rhombohedral Bi1 In3 O6 (space group #146) was studied in SevenNet-0+D3(BJ) (machine-learned potential), where its softest optical mode frequency at q = 0 (negative if unstable) equals 103.6 1/cm.

Within r²SCAN, K4SbTaO6 (space group P3) (-1.5% uniaxial strain along [0001]) is found to have a theoretical band gap of 3.57 eV.

orthorhombic Cd1 Hg1 Te3 Zn1 (space group #44) was studied in Stillinger-Weber (force field), where its polycrystalline shear modulus in the Voigt-Reuss-Hill approximation equals 17.78 GPa and its polycrystalline Young's modulus (Hill) equals 47.22 GPa.

WMoN3F3 (space group Cm) was studied in PW91, where its mean density of states in a window of roughly ±0.2 eV centred on E_F equals 0.390 states/eV per atom.

Ga4AlP2As3 (space group R3m) was studied in PET-OMAD-S (machine-learned potential), where its cell volume per atom equals 21.7 A^3/atom.

monoclinic B1 Rb1 Se3 (space group #14) (+1.6% (100) biaxial strain, out-of-plane dimension fixed) was studied in r²SCAN+D3(BJ), where its m_e* equals 1.02 m0.

Within GGA-PBEsol, rhombohedral Al1 Ga1 In1 O6 Y1 (space group #146) (biaxial ε_∥ = +1%, (0001) plane) is found to have an E(ε) − E(0) of 2.740 meV atom⁻¹ and a mean biaxial stress (tension positive) of 4.105 GPa.

rhombohedral K1 Li1 Nb1 Se6 Ta1 (space group #146) was studied in GGA-PBEsol, where its m_e* equals 0.44 m0.

Within MACE-MPA-0 (machine-learned potential), monoclinic Ag1 Ga1 Se1 Te1 (space group #9) is found to have a bulk modulus B_0 of 40 GPa.

Within DFT-LDA, a sheet of CdTeMoO6 (+1% biaxial strain in its plane) is found to have an average distance from each atom to its closest neighbor of 1.843 Å, a thickness excluding van der Waals radii of 7.561 Å, a shortest Mo nearest-neighbour distance of 1.685 Å and a longest center-to-vertex distance in the Mo coordination polyhedron of 1.849 Å.

Within SevenNet-l3i5 (machine-learned potential), orthorhombic Nb3 O8 Zr1 (space group #65) is found to have a bulk modulus B_0 of 245 GPa.

tetragonal Br2 Cl1 Rb1 (space group #123) was studied in GGA-PBEsol, where its cell volume per atom equals 41.7 A^3/atom.

orthorhombic B4 Sc1 Ta1 (space group #47) (biaxial ε_∥ = -0.5%, (001) plane) was studied in GGA-PBE, where its unit-cell parameter a equals 3.084 Å, its b lattice parameter equals 3.378 Å, its lattice parameter c equals 5.392 Å, its crystallographic density D_x equals 7.956 g/cc, its average distance from each atom to its closest neighbor equals 2.008 Å and its shortest B nearest-neighbour distance equals 1.783 Å.

monoclinic Cd1 S4 Zn3 (space group #6) (-2.4% (100) biaxial strain, out-of-plane dimension fixed) was studied in GGA-PBEsol, where its E(ε) − E(0) equals 13.89 meV atom⁻¹ and its mean biaxial stress (tension positive) equals -4.443 GPa.

rock salt NbC (space group #225) was studied in DFT-LDA, where its cell volume per atom equals 10.7 A^3/atom. Experiment gives it a volume of 11.16 Å³/atom (diffraction).

hexagonal O3 Pb1 Zr2 (space group #187) was studied in GGA-PBEsol, where its ΔE_f equals -2.21 eV/atom.

Within GW (G₀W₀@PBE), tetragonal O6 Pb1 Sr2 Ti1 (space group #99) ([110]–[001] shear strain: +4.5%) is found to have a theoretical band gap of 1.32 eV.

Within HSE, trigonal Al2 As3 Ga1 (space group #156) (biaxial ε_∥ = -1.2%, (0001) plane) is found to have a theoretical band gap of 1.99 eV.

SrAl2Si2 (space group P-3m1) was studied in GGA-PBE, where its cell volume per atom equals 22.9 A^3/atom.

Within GGA-PBEsol, orthorhombic Na3 Sb1 (space group #25) (in the Ag3Sb lattice) is found to have a ⟨v_F⟩ of 7.450 10⁵ m/s.

Within GFN1-xTB (tight binding), trigonal C8 Hf1 Si7 (space group #156) is found to have a cell volume per atom of 11.9 A^3/atom.

Within PET-OMAD-S (machine-learned potential), Hf4VTa5Si6 (space group P3) (remark: without LO-TO splitting) is found to have a top zone-centre optical mode of 408 1/cm.

rhombohedral Ni1 O1 (space group #166) (biaxial ε_∥ = +2%, (0001) plane) was studied in rigid-ion Morse (force field), where its E(ε) − E(0) equals 8.373 meV atom⁻¹ and its mean biaxial stress (tension positive) equals 7.099 GPa.

Within PBE+U, LiVW2O9 (space group P-3m1) is found to have a cell volume per atom of 12.9 A^3/atom.